Simulation summary

r2SCAN predicts that CsScTe2 in R-3m has an electron effective mass of 0.59 m₀.
PBEsol predicts that trigonal FrKAgAuTe2 in P3m1 (1 + 1 superlattice) has a formation energy per atom of -0.60 eV atom⁻¹.
PBEsol+SOC predicts that tetragonal Ta4FeP in P4/mcc has a computed bandgap energy of 0.00 eV.
PBEsol gives rhombohedral Y3Sc3Zn2N2 in R-3m (1 + 1 superlattice) a bulk modulus of 98 GPa.
optB88-vdW predicts that tetragonal LaIr2AsSi in I4mm has a computed bandgap energy of 0.00 eV.
PBEsol predicts that monoclinic BaSrCd2Bi2H2 in P21/m (2 + 2 superlattice) has a formation energy per atom of -0.51 eV atom⁻¹.
PBEsol predicts that tetragonal CuInSe2 (copper indium diselenide) in P-4m2 has a formation energy per atom of -0.40 eV atom⁻¹. As measured, CuInSe2 (I-42d) has a formation enthalpy of -200 kJ/mol.
PBEsol gives tetragonal Rb2LaReN4 in I-4 a volume per atom of 21.1 Å3/atom.
LDA gives monoclinic SnPbBiSbO4Cl2 in Cm (2 + 2 superlattice) an electron effective mass of 0.31 m₀.
r2SCAN predicts that Cu3In in Pm-3m has a crystallographic density Dx of 9.150 g cm⁻³, a mean NN distance of 2.696 angstrom, a lattice constant a of 3.813 angstrom and an average distance from Cu to its 12 nearest neighbors of 2.696 angstrom.
r2SCAN predicts that orthorhombic ZnHg2SSe2 in Cmc21 has a lattice constant a of 12.60 angstrom, a b-axis length of 7.239 angstrom, a c of 6.807 angstrom, a crystallographic density Dx of 7.024 g cm⁻³, a mean NN distance of 2.458 angstrom and an average distance from S to its 4 nearest neighbors of 2.462 angstrom.
sX-LDA predicts that tetragonal InBiV2O8 in I-4 (1 + 1 superlattice) has a median energy of optical transitions of 7.189 eV.
SevenNet-0 (machine-learned potential) gives tetragonal OsMnSn4 in I422 an isotropic shear modulus μ (Hill approximation) of 9.34 GPa, a Young's modulus (Voigt–Reuss–Hill average) of 26.89 GPa, an elastic stiffness c11 of 102.6 GPa, an elastic stiffness c12 of 57.27 GPa, an elastic stiffness c13 of 67.35 GPa and an elastic stiffness c33 of 80.62 GPa.
MS1 gives tetragonal Zr2FeZn in P4/mmm a net spin moment of 0.08 μ_B/atom.
PET-OMat-S (machine-learned potential) predicts that tetragonal TiRhCu2Ni2 in P-4m2 (2 + 2 superlattice) has a formation energy per atom of -0.22 eV atom⁻¹.
HSE06 gives monoclinic Si2Ge2N4SO in Cm (2 + 2 superlattice) a volume per atom of 13.3 Å3/atom.
HSE06 gives monoclinic Pb2CdSnS4 in P2/m (remark: doubtful: it includes the strain energy of another functional's geometry) a formation energy per atom of -0.49 eV atom⁻¹.
r2SCAN predicts that trigonal MgCdTe2 in P-3m1 (1 + 1 superlattice) has a volume per atom of 27.4 Å3/atom.
OFR2 gives tetragonal La2CoNiCu2Si4 in P4mm (1 + 1 superlattice) a density of electronic states g(E) within roughly 0.4 eV on either side of the Fermi level of 0.537 states/eV per atom.
OFR2 gives monoclinic Ag2SnAsP in P2/c (2 + 2 superlattice) (remark: doubtful: it includes the strain energy of another functional's geometry) a formation energy per atom of 0.10 eV atom⁻¹.
rev-vdW-DF2 predicts that rhombohedral InGaSe3 in R3m has a formation energy per atom of -0.51 eV atom⁻¹.
r2SCAN+D3(BJ) predicts that a 2D sheet of InSb2Te4 has a work function Φ of 4.62 eV.
PET-MAD-S 1.6 (machine-learned potential) predicts that orthorhombic MoPtSi in Pnma has an elastic-constant Debye temperature TD of 359.8 K.
WC predicts that A15 Ti3Pt has a density of electronic states g(E) within roughly 0.4 eV on either side of the Fermi level of 1.262 states/eV per atom.
r2SCAN+rVV10+SOC gives orthorhombic NbW3 in Immm a density of electronic states g(E) within roughly 0.4 eV on either side of the Fermi level of 0.383 states/eV per atom.
HSE06 gives a sheet of PbAt2 (two layers, parallel, At over a deeper At) an electron affinity of 3.78 eV.
HSE06 gives hexagonal MnCoGe in P63/mmc a density of electronic states g(E) within roughly 0.4 eV on either side of the Fermi level of 0.240 states/eV per atom, a spin polarization near the Fermi level of -3.11 % and a largest single-site spin moment (m_max) of 3.770 Bohr magnetons. Experiment gives it an ordered moment of 2.4 μB (hexagonal Ni2In-type, for Mn, NMR).
EAM (force field) gives hcp copper a volume per atom of 11.9 Å3/atom. Measurements on Cu (Fm-3m) find a volume of 11.81 Å³/atom (diffraction).
PBEsol+U gives CsGdSe2 in R-3m a net spin moment of 1.75 μ_B/atom.
PET-OMat-S (machine-learned potential) gives triclinic CaMgGeSiN4 in P1 (2 + 2 superlattice) an isotropic shear modulus μ (Hill approximation) of 60.32 GPa, a Young's modulus (Voigt–Reuss–Hill average) of 155.2 GPa, a Voigt-Reuss-Hill Poisson ratio ν_VRH of 0.287, an isotropic aggregate VP of 7.340 km/s, a polycrystalline shear wave velocity of 4.015 km/s and an elastic-constant Debye temperature TD of 578.0 K.
PBEsol predicts that tetragonal LaRuIrAsSi in P4mm (1 + 1 superlattice) has a volume per atom of 17.7 Å3/atom.
WC gives orthorhombic W2B3 in Cmcm a computed bandgap energy of 0.00 eV.